compound & space group & case & observed & method & remark & result \\
\hline
tetragonal C$_5$Si$_4$Ti & I$\bar{4}$m2, no. 119 & - & - & GGA-PBE & doubtful & relative permittivity ε$_r$ (electronic contribution, averaged over directions) 9.134; directionally averaged long-wavelength refractive index 3.022 \\
vacancy-ordered double perovskite rubidium hexabromostannate & - & - & - & GGA-PBEsol & doubtful & relative permittivity ε$_r$ (electronic contribution, averaged over directions) 3.646; directionally averaged long-wavelength refractive index 1.909 \\
monoclinic CdMgO$_6$Zn$_4$ & P2/m, no. 10 & - & - & GGA-PBEsol & doubtful & relative permittivity ε$_r$ (electronic contribution, averaged over directions) 5.254; directionally averaged long-wavelength refractive index 2.292 \\
trigonal AlBaGeH & P3m1, no. 156 & -2.25% uniaxial strain along [0001], other dimensions held & - & GGA-PBEsol & doubtful & relative permittivity ε$_r$ (electronic contribution, averaged over directions) 15.75; directionally averaged long-wavelength refractive index 3.968 \\
HfSi7C8 & P3m1 & - & - & GGA-PBE & doubtful & relative permittivity ε$_r$ (electronic contribution, averaged over directions) 8.817; directionally averaged long-wavelength refractive index 2.969 \\
rocksalt barium sulfide & Fm$\bar{3}$m, no. 225 & - & electronic permittivity = 4.64 (rock-salt), refractive index = 2.155 (at 589 nm) & LDA & - & relative permittivity ε$_r$ (electronic contribution, averaged over directions) 5.185; directionally averaged long-wavelength refractive index 2.277; birefringence Δn (n$_e$ − n$_o$) 0.000 \\
tetragonal BaIK$_3$Se$_2$ & P4/mmm, no. 123 & - & - & GGA-PBEsol & doubtful: differences from other cells or methods may come from unequal k-meshes, smearings or other settings & relative permittivity ε$_r$ (electronic contribution, averaged over directions) 3.972 \\
cubic AlSb (aluminum antimonide) & F$\bar{4}$3m, no. 216 & - & electronic permittivity = 10.24 & GGA-PBE & doubtful & relative permittivity ε$_r$ (electronic contribution, averaged over directions) 12.16 \\
trigonal Al$_2$AsP & P3m1, no. 156 & +3% uniaxial strain along [0001], other dimensions held & - & r2SCAN+D3(BJ) & - & relative permittivity ε$_r$ (electronic contribution, averaged over directions) 7.795 \\
hexagonal Li$_3$Bi (lithium bismuthide) & P6$_3$/mmc, no. 194 & - & - & GGA-PBEsol & doubtful & relative permittivity ε$_r$ (electronic contribution, averaged over directions) 9.928 \\
HfSi3O8 & P3 & - & - & GGA-PBE & - & relative permittivity ε$_r$ (electronic contribution, averaged over directions) 2.251; directionally averaged long-wavelength refractive index 1.500; birefringence Δn (n$_e$ − n$_o$) 0.004 \\
rock-salt LiBr & Fm-3m & - & electronic permittivity = 3.2 (table mostly at 300 K), refractive index = 1.784 (at 589 nm, 298 K) & GGA-PBE & - & relative permittivity ε$_r$ (electronic contribution, averaged over directions) 3.414; directionally averaged long-wavelength refractive index 1.848; birefringence Δn (n$_e$ − n$_o$) 0.000 \\
sphalerite zinc telluride & - & -0.5% biaxial strain in the (001) plane & unstrained ZnTe (F-43m): electronic permittivity = 7.28 (300 K) & GGA-PBE & doubtful & relative permittivity ε$_r$ (electronic contribution, averaged over directions) 9.083 \\
rutile MgF2 & P42/mnm & -3.6% biaxial strain in the (001) plane, other dimensions held & unstrained MgF2 (P42/mnm): refractive index = 1.378 (293 K), size of the birefringence = 0.012 (single crystal, at 589.3 nm); unstrained MgF2 (rutile, P42/mnm): electronic permittivity = 1.9 & GGA-PBEsol & - & relative permittivity ε$_r$ (electronic contribution, averaged over directions) 2.014; directionally averaged long-wavelength refractive index 1.419; birefringence Δn (n$_e$ − n$_o$) 0.014 \\
3C-aluminum nitride & - & -0.8% biaxial strain in the (110) plane & unstrained AlN (wurtzite, P63mc): refractive index = 2.15 (300 K, infrared); unstrained AlN (zinc blende, F-43m): electronic permittivity = 4.2 & PBE+D3(BJ) & - & relative permittivity ε$_r$ (electronic contribution, averaged over directions) 4.560; directionally averaged long-wavelength refractive index 2.135 \\
tetragonal GaN$_3$Y$_2$ & I4/mmm, no. 139 & - & - & GGA-PBEsol & doubtful & relative permittivity ε$_r$ (electronic contribution, averaged over directions) 11.72 \\
cubic AgCl$_6$Cs$_2$Y & Fm$\bar{3}$m, no. 225 & - & - & GGA-PBEsol & - & relative permittivity ε$_r$ (electronic contribution, averaged over directions) 3.314; directionally averaged long-wavelength refractive index 1.820; birefringence Δn (n$_e$ − n$_o$) 0.000 \\
wurtzite ZnO & P63mc & +1% uniaxial strain along [0001] & unstrained ZnO (wurtzite, P63mc): electronic permittivity = 3.75 & GGA-PBE & doubtful & relative permittivity ε$_r$ (electronic contribution, averaged over directions) 5.721 \\
WSSe & Pm & -1.2% biaxial strain in the (001) plane & - & PBE+D3(BJ) & doubtful & relative permittivity ε$_r$ (electronic contribution, averaged over directions) 12.37; directionally averaged long-wavelength refractive index 3.517 \\
Ca3ZnO4 & Pm-3m & - & - & GGA-PBE & doubtful & relative permittivity ε$_r$ (electronic contribution, averaged over directions) 5.003; directionally averaged long-wavelength refractive index 2.237 \\
LiInO2 & I41/amd & - & - & LDA & - & relative permittivity ε$_r$ (electronic contribution, averaged over directions) 4.453; directionally averaged long-wavelength refractive index 2.110; birefringence Δn (n$_e$ − n$_o$) -0.015 \\
ZrSiC2 & P3m1 & +3% uniaxial strain along [1-100], other dimensions held & - & GGA-PBE & doubtful & relative permittivity ε$_r$ (electronic contribution, averaged over directions) 15.49; directionally averaged long-wavelength refractive index 3.936 \\
antifluorite K2PtCl6 & Fm-3m & - & refractive index = 1.827 (at 577 nm, 298 K) & GGA-PBEsol & - & relative permittivity ε$_r$ (electronic contribution, averaged over directions) 3.442; directionally averaged long-wavelength refractive index 1.855; birefringence Δn (n$_e$ − n$_o$) 0.000 \\
cubic NaAsF$_6$ (sodium hexafluoroarsenate) & Fm$\bar{3}$m, no. 225 & - & - & GGA-PBEsol & - & relative permittivity ε$_r$ (electronic contribution, averaged over directions) 1.743; directionally averaged long-wavelength refractive index 1.320; birefringence Δn (n$_e$ − n$_o$) 0.000 \\
cubic InN$_4$Sc$_3$ & Pm$\bar{3}$m, no. 221 & - & - & GGA-PBE & doubtful & relative permittivity ε$_r$ (electronic contribution, averaged over directions) 11.91; directionally averaged long-wavelength refractive index 3.452 \\
cubic TiO$_2$ (titanium dioxide) & Fd$\bar{3}$m, no. 227 & +1.5% biaxial strain in the (001) plane & unstrained TiO2 (anatase, I41/amd): refractive index = 2.6 (at 589 nm, single value); unstrained TiO2 (rutile, P42/mnm): electronic permittivity = 7.3 (square of refractive index), size of the birefringence = 0.287 (visible) & GGA-PBE & - & relative permittivity ε$_r$ (electronic contribution, averaged over directions) 3.182; directionally averaged long-wavelength refractive index 1.784; birefringence Δn (n$_e$ − n$_o$) -0.039 \\
α-cristobalite-like CO2 & P41212 & - & CO2 (cubic): refractive index = 1.4 (at 589 nm, solid CO2) & GGA-PBEsol & - & relative permittivity ε$_r$ (electronic contribution, averaged over directions) 3.309; directionally averaged long-wavelength refractive index 1.819; birefringence Δn (n$_e$ − n$_o$) 0.004 \\
orthorhombic AsCa$_3$Sb & Pmm2, no. 25 & +1% biaxial strain in the (001) plane & - & GGA-PBE & doubtful & relative permittivity ε$_r$ (electronic contribution, averaged over directions) 6.685; directionally averaged long-wavelength refractive index 2.586 \\
t-hafnium oxide & - & - & HfO2 (phase not stated): electronic permittivity = 4 (refractive index squared) & LDA & - & relative permittivity ε$_r$ (electronic contribution, averaged over directions) 5.043 \\
rocksalt sodium chloride & Fm$\bar{3}$m, no. 225 & - & electronic permittivity = 2.25 (cubic), refractive index = 1.5443 (visible light) & GGA-PBE & - & relative permittivity ε$_r$ (electronic contribution, averaged over directions) 2.487; directionally averaged long-wavelength refractive index 1.577; birefringence Δn (n$_e$ − n$_o$) 0.000 \\
hexagonal BrCl$_2$Cs$_3$ & P$\bar{6}$m2, no. 187 & - & - & PBE+D3 & - & relative permittivity ε$_r$ (electronic contribution, averaged over directions) 2.433 \\
tetragonal CdMgSe$_4$Zn$_2$ & P$\bar{4}$2m, no. 111 & +2.4% biaxial strain in the (110) plane, other dimensions held & - & GGA-PBE & doubtful & relative permittivity ε$_r$ (electronic contribution, averaged over directions) 6.864; directionally averaged long-wavelength refractive index 2.620 \\